Computed values

Compound & Symmetry & Case & measured & Functional & Result \\
\hline
Sn$_5$Bi & P6/mmm, hexagonal & 119Sn Mössbauer spectroscopy & - & r²SCAN & ⟨δ⟩ relative to CaSnO$_3$ or SnO$_2$ 2.65 mm/s \\
RbK2Mn2F7 & #139 & - & - & r2SCAN+U & largest sphere-integrated spin magnetic moment 4.22 μB \\
MnCuSb$_2$ & P-3m1, trigonal & - & - & r²SCAN & energy width ΔE of the hyperbolic window 0.00 eV; mean imaginary part of the interband dielectric function from 800 to 2500 nm 45 \\
YFe2O4 & P-1 & - & - & r2SCAN+U & formation energy per atom -2.42 eV per atom \\
MnPd$_{14}$Pt & Amm2, orthorhombic & - & - & r²SCAN & absolute local spin moment on Mn including SOC 4.21 μB; absolute local spin moment on Pd including SOC 0.36 μB; absolute local spin moment on Pt including SOC 0.40 μB; total spin moment (SOC included) 9.43 μB per formula unit \\
C$_{13}$H$_{16}$N$_2$O$_4$ & P-1, triclinic & - & - & r2SCAN+rVV10 & effective mass m$_n$* for electrons 15° away from [1−10] 0.78 m₀; effective electron mass m*$_e$ (∥ [110]) 9.2 m₀ \\
SrPtV$_2$O$_8$ & P-3m1, trigonal & - & - & r²SCAN & theoretical direct gap E$_g$,dir with spin-orbit coupling included 2.25 eV \\
CsRbHfSe$_3$ & C2/c, monoclinic & - & - & r2SCAN+rVV10 shifted to the HSE06 gap & n$_∞$ 2.18; electronic contribution to the dielectric constant 4.73; RI at 589 nm 2.34; long-wavelength birefringence 0.204; birefringence value (Δn) at λ = 589 nm 0.311; Abbe's number 7.7 \\
Ag$_3$Al$_5$ & Cm, monoclinic & - & - & r²SCAN & shear modulus 42.8 GPa; Young's modulus E 112 GPa; Poisson's ratio 0.31; calculated density 5.83 g/cm³; bulk modulus B 100 GPa; A$_U$ 0.39 \\
Rb$_2$AgF$_3$ & C2/c, monoclinic & - & - & r²SCAN & Ag–F nearest-neighbor distance 2.13 Å; Rb–F nearest-neighbor distance 2.74 Å \\
ordered Ba$_{0.5}$Ca$_{0.5}$Ge$_2$ & Immm, orthorhombic & - & - & r²SCAN & wavelength of the dip in R(λ) 640 nm; reflectivity at the bottom of the spectral dip 37 % \\
TlBaPb2Cl8 & Pmmm & - & - & r2SCAN+rVV10 & V/N 28.9 Å3/atom \\
CuSnP$_2$ & I-42d, tetragonal & - & - & r²SCAN & number of electrons in occupied 3d states per Cu atom 9.6; centre of gravity of the occupied Cu 3d states with respect to the Fermi energy -3.17 eV; number of electrons in occupied 5s states per Sn atom 1.3; centre of gravity of the occupied Sn 5s states with respect to the Fermi energy -7.97 eV; number of electrons in occupied 5p states per Sn atom 2.2; number of electrons in occupied 3p states per P atom 3.8 \\
KPd2Sb2 & C2/m & - & - & r2SCAN+rVV10 & average QTAIM atomic volume of K 19.7 Å^3; average QTAIM atomic volume of Pd 22.4 Å^3; average QTAIM atomic volume of Sb 28.7 Å^3 \\
CuGaAlO$_4$ & P4$_1$22, tetragonal & - & - & r2SCAN+U & magnetization M 0.00 μ_B/atom \\
K$_3$Tl$_3$HgBr$_8$ & R-3m, rhombohedral & - & - & r2SCAN+rVV10 & Hg–Br nearest-neighbor distance 2.85 Å; K–Br nearest-neighbor distance 3.23 Å; Tl–Br nearest-neighbor distance 3.30 Å \\
FeN$_2$Se$_2$ & C2/m, monoclinic & - & - & r2SCAN+rVV10 & unscreened plasma frequency 1.86 eV; r.m.s. Fermi speed 4.16 ×10⁵ m/s; ρλ 62.3 ×10⁻¹⁶ Ω m²; lowest Drude plasma frequency 0.03 eV; maximum plasma frequency 2.52 eV; ρλ along the most favorable axis 34.9 ×10⁻¹⁶ Ω m² \\
FeCo$_2$ & P4/mmm, tetragonal & - & - & r2SCAN with spin–orbit coupling & MAE per unit volume -0.60 MJ/m³; E$_{MAE}$ -0.042 meV per magnetic atom; spin magnetization 2.29 T \\
Y$_2$Au$_4$Zn & C2/m, monoclinic & - & - & r²SCAN & interband part of Im ε(ω) at a photon energy of 3 eV 13; interband part of Im ε(ω) at a photon energy of 5 eV 6.6 \\
Rb$_2$CuSbCl$_6$ & Fm-3m, cubic & - & - & r2SCAN+rVV10 & theoretical bandgap energy 0.82 eV \\
cubic Laves phase PuAl$_2$ & - & - & formation enthalpy = -141.9 kJ/mol & r²SCAN & formation energy per atom -0.48 eV per atom \\
KCrSe2 & R-3m & - & saturation moment per atom = 0.6825 μB (in a saturating field, 2 K, vibrating-sample magnetometry) & r²SCAN & μ_0M_s 0.37 T \\
SrCoIrGe$_2$ & I-4m2, tetragonal & 193Ir Mössbauer spectroscopy & - & r²SCAN & Ir isomer shift relative to Ir metal -0.09 mm/s \\
Mn$_2$CoInC & P4/mmm, tetragonal & - & - & r²SCAN & optical dielectric constant (real part, 633 nm) 1.1; ε″(633 nm) 12 \\